First-principles data

## CAN-AlPO4 (360 K, 3 bar), single-component CF4
PBE-D4 results
heat released on adsorption: 35.4 kJ mol⁻¹
barrier to diffusion through the crystal: 0.153 RT
base-10 logarithm of the Henry's law coefficient in mmol/g/bar: 0.902

## Al12Ga18In6N36 doped with mercury
HSE06 configuration-coordinate curves (equal parabolas), with PBE+U band edges corrected to HSE06 results
nonradiative hole capture barrier: 0.435 eV

## Tb3Ni2Cd3 (Amm2)
r²SCAN results
remark: 4f levels left out
calculated energy band gap: 0.00 eV

## potassium molybdenum oxide (K2MoO4) (P2_1/c, No. 14)
r²SCAN results
average volume per atom: 18.3 Å^3/atom
measured: K2MoO4 (C2/m): volume = 18.21 Å³/atom (diffraction)